compound; space group; system; method; remark; result; experimental value
ordered Mg0.5Zn0.5I; P63/mmc, No. 194; -; DD-r²SCANH; -; calculated smallest direct gap 3.893 eV; -
tin mercury zinc telluride SnHg2ZnTe4; P3m1, No. 156; -; r²SCAN+SOC; -; volume 35.7 Å³ per atom; -
Ta-Pt compound Ta7Pt; I4/mmm, No. 139; under uniaxial strain of -1.5% in the [100] direction, other dimensions fixed; EAM (force field); -; "energy relative to the unstrained cell 3.652 meV/atom; uniaxial stress, positive in tension -4.412 GPa"; -
Pb2Hg2ZnS5; I-4m2; -; r2SCAN; -; electron effective mass 1.42 electron masses; -
ordered Al0.8Ga0.2N; Immm, No. 71; -; optB88-vdW; doubtful: it includes the strain energy of another functional's geometry; formation energy -1.22 eV per atom; -
Hf3Zn2In; P4/mmm; +0.5% uniaxial strain along [001]; r2SCAN; -; volume 18.9 Å³ per atom; -
tungsten aluminum carbide W2AlC; P63/mmc, No. 194; (10-10) biaxial strain, ε_∥ = -2.25%, ε_⊥ = 0; HSE06; -; calculated band gap 0.00 eV; -
ordered Cd0.25Zn0.75O; P-4m2, No. 115; -; B3LYP; -; calculated smallest direct gap 2.179 eV; Cd0.25Zn0.75O (alloy, P63mc): band gap = 2.46 eV (film, near-band-edge luminescence)